| compound | symmetry | case | experimental value | functional | remark | result |
|---|---|---|---|---|---|---|
| zinc-blende gallium antimonide | F-43m | neutral Sb-site vacancy (V_Sb), 32-atom cell, Sb-rich | - | PET-OMat-S+D3(BJ) (machine-learned potential) | - | formation energy 2.70 eV |
| ordered Sn0.125Si0.375Ge0.5 | Pmm2 | As substituting for Ge (As_Ge) (next to 2 Si and 2 Sn), 1 in 16 | - | DFT-PBEsol | - | energy of substitution 0.37 eV |
| GeSc2Se2Te2 | Pmm2 | - | - | MACE-MPA-0 (machine-learned potential) | - | ΔE_f -1.00 eV/atom |
| In3GaP4 | Amm2 | - | - | DFT-r2SCAN | - | lattice constant a 4.093 Å; unit-cell parameter b 8.197 Å; unit-cell parameter c 11.61 Å |
| IrAl | P3m1 | Cd substituting for Al (site 2 of 4), under -3% of biaxial strain in the (0001) plane, 1 in 16 | - | DFT-PBEsol | doubtful: it includes the strain energy of another functional's geometry | energy of substitution 2.15 eV |
| ordered Zn0.75Cd0.25Te | P-43m | - | - | DFT (LDA) | - | theoretical density 5.959 g cm⁻³; mean distance to the closest neighbouring atom 2.631 Å; lattice constant a 6.111 Å; mean Zn–neighbor distance (4 nearest neighbors) 2.614 Å; mean Cd–neighbor distance (4 nearest neighbors) 2.748 Å |
| lanthanum hexaboride (110) | Pm-3m | 11.7 Å film | - | DFT-r2SCAN | - | E_surf 2.89 J m⁻² |
| ordered Sn0.5Ge0.25Si0.25 (010) | Cm | 5.5 Å film | - | DFT (LDA) | doubtful: it includes the strain energy of another functional's geometry | E_surf 0.49 J m⁻² |
| ordered Ni2Ge0.5Si0.5 | - | thin (010)-oriented layer, about 10 Å thick (on the ordered crystal's own axes), with Pt for the outermost Ge | - | DFT-r2SCAN | - | vacuum work function 4.86 eV |
| Al4N2SbP | Pm | neutral P-on-Sb antisite defect (P_Sb), 32-atom cell | - | DFT-PBE | - | density of states within about 0.4 eV of the Fermi energy 0.114 states/eV per atom |
| B3P2As | I-4m2 | - | - | DFT-PBEsol | doubtful | average high-frequency dielectric constant 9.553; polarization-averaged long-wavelength refractive index 3.091 |
| ordered Sn0.5Si0.5O2 | I41md | - | - | DFT-r2SCAN | - | directionally averaged hole effective mass (harmonic mean) 1.412 m₀ |
| Ca4Bi2O (100) | I4/mmm | 9.4 Å film | - | DFT-r2SCAN | - | E_vac − E_CBM 2.70 eV |
| W3MoSi8 | P2/m | neutral Si vacancy (site 3 of 4), 24-atom cell | - | DFT-PBEsol | - | average outward displacement of the defect's nearest neighbors -0.027 Å; maximum displacement of a host atom from its unrelaxed position 0.123 Å |
| Cu2SnS3 | Cc | (010) surface, 5.7 Å film | Cu2SnS3 (Cc): ionisation energy 5.18 eV (powder, photoemission yield spectroscopy) | DFT-PBE | - | IP 4.96 eV |
| TiSnS4 (110) | Imma | 5.1 Å film | - | DFT (LDA) | - | IP 6.10 eV |
| SiSSe | P3m1 | sheet, 1 layer | - | HSE03 | doubtful | E_vac − E_CBM 4.80 eV |
| alpha-Sr2VO4 | I4/mmm | - | - | r²SCAN+rVV10 | - | density of states within about 0.2 eV of the Fermi energy 0.282 states/eV per atom; spin polarization near the Fermi level 96.74 %; maximum atom-resolved spin moment 0.996 μ_B |
| Ni2AsBi (11-20) | P-6m2 | 3.8 Å film | - | DFT-PBEsol | - | density of states within about 0.2 eV of the Fermi energy 0.606 states/eV per atom |
| Ti3MnO8 | P63mc | - | - | LDA+U | - | maximum atom-resolved spin moment 3.138 μ_B |
| CoAg (11-20) | P-6m2 | 9.2 Å film | - | optB88-vdW | doubtful: it includes the strain energy of another functional's geometry | E_surf 1.21 J m⁻² |
| tungsten disulfide | - | neutral S-site vacancy (V_S) in a sheet, 36-atom cell | - | DFT-PBEsol | - | IP 5.77 eV |
| CaAl2Si2 | P-3m1 | (11-20) surface, 6.2 Å film | - | DFT (LDA) | - | density of states within about 0.2 eV of the Fermi energy 0.294 states/eV per atom |
| W3MoSe4Te4 | Pm | Sb substituting for W (next to 4 Se, 2 Te and 2 W), 1 in 6 | - | r²SCAN+rVV10 | - | lattice constant a 6.228 Å; unit-cell parameter b 3.501 Å; unit-cell parameter c 13.98 Å; avg. dopant–NN distance (8 neighbors) 2.935 Å; ΔV/V (per-atom volumes) 2.383 % |
| wurtzite cadmium telluride (10-10) | - | 8.1 Å film | CdTe (P63mc): band gap 1.47 eV (film, UV-Vis absorption) | GLLB-SC | - | theoretical band gap 2.38 eV |
| C | R-3m | sheet, 3 layers | C (graphene): work function 4.5 eV (monolayer, undoped) | rev-vdW-DF2 | doubtful | vacuum work function 4.44 eV |
| CuPt-type In0.5Ga0.5As | - | neutral In-site vacancy (V_In), 28-atom cell, from the pure elements | - | DFT-PBEsol | doubtful | formation energy 2.85 eV |
| BaSr2Ti3O9 | P-3m1 | Ru substituting for Ti (site 2 of 2), 1 in 6 | - | DFT-PBEsol | - | lattice constant a 5.545 Å; unit-cell parameter c 6.771 Å; avg. dopant–NN distance (6 neighbors) 1.960 Å; ΔV/V (per-atom volumes) -0.097 % |
| CdI2-type magnesium bromide | - | isolated sheet, 2 layers | - | PBE+D3 | - | E_vac − E_CBM 2.33 eV |
| alpha-cristobalite SiO2 | P41212 | (001) surface, 6.9 Å film | SiO2 (phase not stated): mean surface energy 0.287 J/m² | DFT-PBE | doubtful: it includes the strain energy of another functional's geometry | E_surf 2.03 J m⁻² |
| lanthanum aluminum germanide | I41md | - | - | DFT-PBE | - | ΔE_f -0.72 eV/atom |
| LiGdSe2 | R-3m | - | - | DFT-PBEsol | - | lattice constant a 4.055 Å; unit-cell parameter c 19.10 Å; theoretical density 5.899 g cm⁻³; mean distance to the closest neighbouring atom 2.819 Å; minimum interatomic distance 2.807 Å |